{"formula": "BeZn2SeTe2", "sg": "P6_3mc, hexagonal", "xc": "HSE06", "formation energy from the elements [eV per atom]": -0.64}
{"formula": "Ta6Zn2AlIn3", "sg": "I4mm, tetragonal", "xc": "HSE06", "formation energy from the elements [eV per atom]": 0.03}
{"formula": "Hf3Si", "sg": "Pm-3m, cubic", "xc": "rSCAN", "remark": "doubtful: it includes the strain energy of another functional's geometry", "formation energy from the elements [eV per atom]": -0.29}
{"formula": "Cs2AuBi", "sg": "Cmcm, orthorhombic", "xc": "LDA", "formation energy from the elements [eV per atom]": -0.50}
{"formula": "NaAlSe2", "sg": "C2/c, monoclinic", "xc": "BLYP", "formation energy from the elements [eV per atom]": -1.27}
{"formula": "ZrTeS4", "sg": "C2/m", "xc": "LDA", "formation energy from the elements [eV per atom]": -0.86}
{"formula": "InGa4P2Bi3", "sg": "R3m, rhombohedral", "xc": "r2SCAN", "formation energy from the elements [eV per atom]": -0.12}
{"formula": "HfSn2S3Se3", "sg": "P3m1, trigonal", "xc": "optB88-vdW", "formation energy from the elements [eV per atom]": -0.80}
{"formula": "Cd3ZnSe3Te", "sg": "P3m1, trigonal", "xc": "PBEsol", "formation energy from the elements [eV per atom]": -0.53}
{"formula": "K2NaNbO4", "sg": "I-4, tetragonal", "xc": "PBEsol", "formation energy from the elements [eV per atom]": -2.24}
{"formula": "ScKSe2", "sg": "R3m, rhombohedral", "xc": "r2SCAN", "formation energy from the elements [eV per atom]": -1.75}
{"formula": "Ag3Co3Se5S", "sg": "Cm, monoclinic", "xc": "MACE-MPA-0+D3(BJ) (machine-learned potential)", "formation energy from the elements [eV per atom]": -0.24}
{"formula": "VPd2Cu", "sg": "I4/mmm", "xc": "BLYP", "remark": "doubtful: it includes the strain energy of another functional's geometry", "formation energy from the elements [eV per atom]": -0.11}
{"formula": "CdZnSe2", "sg": "Pmc21", "xc": "PET-OMAD-S (machine-learned potential)", "formation energy from the elements [eV per atom]": -0.61}
{"formula": "TiTa2Si6", "sg": "C222, orthorhombic", "xc": "r2SCAN", "formation energy from the elements [eV per atom]": -0.50}
{"formula": "AgRhSe2", "sg": "R-3m, rhombohedral", "xc": "SCAN", "formation energy from the elements [eV per atom]": -0.27}
{"formula": "Pb5Si7", "sg": "P3m1", "xc": "r2SCAN", "formation energy from the elements [eV per atom]": 0.40}
{"formula": "Ti2HfZn", "sg": "I4/mmm, tetragonal", "xc": "vdW-DF2", "formation energy from the elements [eV per atom]": -0.04}
{"formula": "wurtzite HgS", "sg": "P63mc", "experiment": "HgS (P3121): formation enthalpy = -58.2 kJ/mol (298 K, red form)", "xc": "r2SCAN", "formation energy from the elements [eV per atom]": -0.23}
{"formula": "CdHgO2", "sg": "I-42d, tetragonal", "xc": "HSE06", "formation energy from the elements [eV per atom]": -0.56}
{"formula": "Ba2IrZnO6", "sg": "Fm-3m", "xc": "r2SCAN", "remark": "not the ground state", "formation energy from the elements [eV per atom]": -2.00}
{"formula": "AlLuO3", "sg": "P-6m2", "xc": "LDA", "remark": "doubtful: it includes the strain energy of another functional's geometry", "formation energy from the elements [eV per atom]": -3.29}
{"formula": "LaAgAs", "sg": "P-6m2, hexagonal", "xc": "vdW-DF-C09", "formation energy from the elements [eV per atom]": -0.80}
{"formula": "PdSn2", "sg": "Fm-3m, cubic", "experiment": "PdSn2 (I41/acd): formation enthalpy = -150 kJ/mol (at 300 K, by direct drop calorimetry)", "xc": "RPA@r2SCAN", "formation energy from the elements [eV per atom]": -0.39}